DFT results

| crystal | space group | system | method | remark | result | experiment |
|---|---|---|---|---|---|---|
| geikielite (magnesium metatitanate) | - | at 10 GPa | r²SCAN | - | volume 9.7 Å³ per atom | MgTiO3 (R-3) at ambient pressure: volume = 10.25 Å³/atom (diffraction) |
| Ge₂HfO₆Zr | Pmm2 | - | HSE06@PBE | - | calculated band gap 2.42 eV | - |
| rock-salt indium monotelluride | - | +1% biaxial strain in the (001) plane | SevenNet-0 (machine-learned potential) | - | lowest optical phonon at the zone centre (negative if imaginary) 37.16 cm⁻¹ | - |
| Pb2AlTaO6 | Fm-3m | - | GGA-PBEsol | - | mean electron effective mass 0.26 electron masses | - |
| NaYS2 | R-3m | - | GGA-PBE | - | formation energy -1.87 eV per atom | - |
| CoIrNi₂Si₈ | P2/m | - | GGA-PBE | - | calculated band gap 0.00 eV | - |
| PbGeSi4N8 | F-43m | - | GLLB-SC | - | calculated smallest direct gap 3.155 eV | - |
| CuPt-ordered In₀.₅Al₀.₅P | R3m | -4.5% biaxial strain in the (0001) plane | HSE06@PBE | - | calculated band gap 1.50 eV | In0.5Al0.5P (alloy, F-43m): smallest direct gap = 2.61 eV (film, 6e+17 carriers per cm³, p-type cladding layer in laser structure, photoreflectance) |
| Ga₂O₄Pb | Cc | +1.5% biaxial strain in the (001) plane, other dimensions held | DFT-LDA | doubtful | mean electron effective mass 0.90 electron masses | - |
| Al₂GaInO₆ | R3 | - | GGA-PBE | - | lattice constant a 5.069 Å; lattice constant c 13.49 Å; density 5.549 g/cm³; mean distance to the nearest neighbour 1.926 Å; shortest distance from O to its first shell of neighbours 1.888 Å; longest distance from O to its first shell of neighbours 2.095 Å | - |
| C₂HfNb | P4/mmm | - | PET-MAD-S 1.6 (machine-learned potential) | without LO-TO splitting | highest zone-center phonon frequency 615 cm⁻¹ | - |
| Ge₄PbSi₃ | P3m1 | - | GGA-PBE | - | calculated band gap 0.00 eV | - |
| tetragonal yttrium oxychloride | - | +1.5% biaxial strain in the (001) plane | GGA-PBEsol | - | energy relative to the unstrained cell 2.875 meV/atom; mean in-plane stress, positive in tension 1.940 GPa | - |
| lithium metaarsenite (LiAsO₂) | P4mm | - | PBE+D3(BJ) | - | formation energy -1.38 eV per atom | - |
| ordered Al₀.₇₅In₀.₂₅P | P4̄3m | - | GFN1-xTB (tight binding) | - | volume 22.7 Å³ per atom | - |
| FePt2Ni | Pmmm | - | EAM (force field) | - | volume 12.7 Å³ per atom | - |
| M'-yttrium tantalate | P2/c | - | GGA-PBE | - | shortest distance from Ta to another atom 1.886 Å | - |
| barium sulphide (BaS) | P6₃/mmc | +2.4% uniaxial strain along [1-100] | r²SCAN | - | volume 33.9 Å³ per atom | unstrained BaS (Fm-3m): volume = 32.58 Å³/atom (diffraction) |
| AlCu | Pmmn | +3.6% biaxial strain in the (010) plane | PBE+D3(BJ) | - | volume 13.4 Å³ per atom | unstrained AlCu (C2/m): volume = 14.03 Å³/atom (diffraction) |
| La₅Pb₃ | P6₃/mcm | - | GGA-PBE | - | density 7.692 g/cm³; mean distance to the nearest neighbour 3.340 Å; lattice constant a 9.624 Å; lattice constant c 7.084 Å; mean distance from the Pb site to its 11 nearest neighbours 3.616 Å | - |
| Cs₆Ge₂MnO₈ | P1̄ | - | r²SCAN | - | net magnetic moment 0.29 μB per atom | - |
| Al₆WZr | C2/m | -1% biaxial strain in the (001) plane | SevenNet-l3i5 (machine-learned potential) | - | volume 16.1 Å³ per atom | - |
| wurtzite gallium(III) nitride | P6₃mc | +2.4% biaxial strain in the (11-20) plane, other dimensions held | GGA-PBEsol | - | static dielectric constant 11.3 | unstrained GaN (wurtzite, P63mc): static permittivity = 8.9 (298 K) |
| cobalt(II) telluride (CoTe) | P6₃/mmc | +0.75% biaxial strain in the (0001) plane | MACE-MPA-0 (machine-learned potential) | - | volume 17.9 Å³ per atom | - |
| zinc-blende MnN | F-43m | -1% biaxial strain in the (110) plane | PET-OMat-S (machine-learned potential) | - | energy relative to the unstrained cell 1.143 meV/atom; mean in-plane stress, positive in tension -2.234 GPa | - |
| HfZrAs2I2 | - | sheet | DFT-LDA | without LO-TO splitting | highest zone-center phonon frequency 231 cm⁻¹ | - |
| NaH | Fm-3m | - | PBE+D3(BJ) | - | calculated band gap 3.88 eV | - |
| O₈ScSi₂Ta | I4̄m2 | +2% uniaxial strain along [001], other dimensions held | HSE | - | calculated smallest direct gap 5.357 eV | - |
| Ge₂N₈Si₃Sn | Pm | - | GGA-PBE | without LO-TO splitting | highest zone-center phonon frequency 995 cm⁻¹ | - |
| MoReS₄ | R3m | at 3 GPa | optB88-vdW | - | density of states within about 0.2 eV of the Fermi level 0.700 states/eV per atom | - |
| Ga₂In₂Se₃Te | Cm | +3% biaxial strain in the (100) plane, other dimensions held | PET-OMAD-S+D3(BJ) (machine-learned potential) | - | energy relative to the unstrained cell 14.26 meV/atom; mean in-plane stress, positive in tension 2.721 GPa | - |
| BiSb₃Se₄Te₂ | - | 2D sheet, -1.6% biaxial strain in its plane | GGA-PBEsol | - | electron affinity 4.70 eV | - |